First-principles data

C54-TiSi2 was studied in DFT-LDA (remark: doubtful: it includes the strain energy of another functional's geometry), where its E_form equals -0.6 eV/atom. In the lab, it shows a formation enthalpy of -42.9 kcal/mol (orthorhombic).
Ga on the Pb site in PbSO3 (P21/m, No. 11) (substituted fraction x = 1/6) was studied in DFT-LDA, where its net spin magnetization integrated over the cell equals 1 Bohr magnetons and its largest single-site spin moment (m_max) equals 0.531 Bohr magnetons.
Within DFT (PBE), the (110) surface of Nb2CN (P4/mmm) (6.6 Å film) is found to have a N(E) within ~0.2 eV of EF of 0.530 states/eV per atom.
ZrGa2-type TiAl2 was studied in DFT (PBEsol), where its atomic volume equals 16 A^3/atom. Experiment gives it a volume of 16.09 Å³/atom (diffraction).
Within r2SCAN meta-GGA, a (110) slab of Sn (Fm-3m, No. 225) (8.5 Å slab) is found to have a N(E) within ~0.2 eV of EF of 0.596 states/eV per atom.
RbAgHfTe3 (P21/m, No. 11) was studied in LAK, where its theoretical smallest direct gap equals 0.475 eV.
Within DFT-LDA, C on the N site (site 3 of 6) in GaSc2Al3N6 (Amm2, No. 38) (8.33% C doping) (remark: doubtful) is found to have a net spin magnetization integrated over the cell of 0.319 Bohr magnetons and a largest single-site spin moment (m_max) of 0.048 Bohr magnetons.
A (100) slab of CeCuSb2 (P4/nmm, No. 129) (4.3 Å slab) was studied in DFT (PBEsol) (remark: doubtful), where its N(E) within ~0.2 eV of EF equals 1.889 states/eV per atom.
A (110) slab of SrPd2BiP (I4mm, No. 107) (4.4 Å slab) was studied in r2SCAN+rVV10, where its N(E) within ~0.2 eV of EF equals 0.509 states/eV per atom.
LiB3C3 (Amm2, No. 38) was studied in PBE+D3(BJ), where its N(E) within ~0.4 eV of EF equals 0.327 states/eV per atom.
Hg4Zn4SeS3Te4 (Pm, No. 6) was studied in PET-MAD-S 1.6 (machine-learned potential), where its atomic volume equals 27 A^3/atom.
The neutral Mo vacancy (next to 6 N) in Nb2Mo2CN3 (P3m1, No. 156) (32-atom host supercell, chemical potentials taken from the elemental phases) was studied in MACE-MPA-0 (machine-learned potential), where its energy of formation equals 2.1 eV.
Within r2SCAN meta-GGA, NbWO4 (F222, No. 22) (remark: doubtful: it includes the strain energy of another functional's geometry) is found to have an energy relative to the composition-weighted average of NbO2 and WO2 in their I41/amd forms of -7.067 meV/atom.
Within PET-OMAD-S (machine-learned potential), CaN2 (I4/mmm) is found to have an atomic volume of 12 A^3/atom.
Within MACE-MPA-0 (machine-learned potential), ScInCd2Al2O8 (Pm) is found to have an atomic volume of 12 A^3/atom.
The (001) surface of InGaBi2 (P-4m2) (19.2 Å film) was studied in PET-OMat-S (machine-learned potential), where its surface energy equals 0.2 J m⁻².
Within PBEsol+D3(BJ), a sheet of SnGeS2Se2 (C2/m) (1 layer) is found to have an E_form of -0.2 eV/atom.
The (010) surface of HfPdSi (Pnma) (3.9 Å film) was studied in SevenNet-l3i5 (machine-learned potential), where its surface energy equals 1.8 J m⁻².
Within vdW-DF, O on the N site (next to 4 Sc) in InSc2N3 (P3m1, No. 156) (8.33% O doping) (remark: doubtful: the moment doesn't fit the electron count, so bands are partly filled on this k-mesh) is found to have a theoretical largest energy gap near the Fermi level of 1.933 eV and a theoretical electronic gap between occupied and empty levels of 0.000 eV.
Within DFT-LDA, Zr3RuW2Si3 (Amm2) is found to have a N(E) within ~0.4 eV of EF of 0.598 states/eV per atom and a largest single-site spin moment (m_max) of 0.000 Bohr magnetons.
A (001) slab of W2C (Pbcn, No. 60) (10.4 Å slab) was studied in AM05, where its theoretical band gap equals 0.0 eV. Experiment gives bulk W2C (orthorhombic, Pbcn) a band gap of 0 eV (metallic, no gap).
Within HSE06 hybrid DFT, Mg3Zn2HgO6 (C2, No. 5) (remark: doubtful: it includes the strain energy of another functional's geometry) is found to have an energy relative to the composition-weighted average of MgZnO2 and MgHgO2 in their P-4m2 forms of 4.025 meV/atom.
Within DFT (PBE), the (010) surface of ZrTiN2O (Cc) (10.8 Å film) is found to have an E_vac − E_CBM of 4.1 eV.
Within DFT (PBEsol), Sn on the Ga site (site 1 of 2) in InGa2AlAs4 (P3m1, No. 156) (12.5% Sn doping) is found to have a lattice constant a of 4.114 Å, a c-axis length of 13.47 Å, a mean distance between the dopant and its 4 nearest neighbours of 2.648 Å and a relative variation of the volume per atom of 1.865 %.
Ti3NbCo8 (P-4m2, No. 115) was studied in DFT (PBEsol), where its N(E) within ~0.4 eV of EF equals 1.433 states/eV per atom.
P on the Si site (site 1 of 5) in ordered Ge0.1Si0.9 (Cm, No. 8) (substituted fraction x = 1/27) was studied in DFT-LDA (remark: doubtful: it includes the strain energy of another functional's geometry), where its substitution energy E_sub equals 0.2 eV.
A (001) slab of FeB-type TiSi (7.4 Å slab) was studied in RPBE (remark: doubtful: it includes the strain energy of another functional's geometry), where its surface energy equals 2.3 J m⁻².
Si substituting for Sb in pyrargyrite Ag3SbS3 (R3c) (1 in 4) was studied in DFT (PBEsol) (remark: doubtful: the moment doesn't fit the electron count, so bands are partly filled on this k-mesh), where its net spin magnetization integrated over the cell equals 0.775 Bohr magnetons and its largest single-site spin moment (m_max) equals 0.093 Bohr magnetons.
A (110) slab of ordered Hf0.5Ti0.5O2 (I41md, No. 109) (9.4 Å slab) was studied in DFT (PBEsol), where its surface energy equals 1.0 J m⁻².
Sb substituting for Bi (site 6 of 8) in Bi8TeSe3 (P3m1) (1 in 32) was studied in r2SCAN+D3(BJ)-ATM (remark: doubtful: it includes the strain energy of another functional's geometry), where its substitution energy E_sub equals -0.1 eV.
RuCoSi2 (P4/mmm, No. 123) was studied in DFT (PBEsol), where its E_form equals -0.6 eV/atom.
The (10-10) surface of AgLiCl2 (R-3m) (8.6 Å film) was studied in revTPSS (remark: doubtful: it includes the strain energy of another functional's geometry), where its surface energy equals 0.2 J m⁻².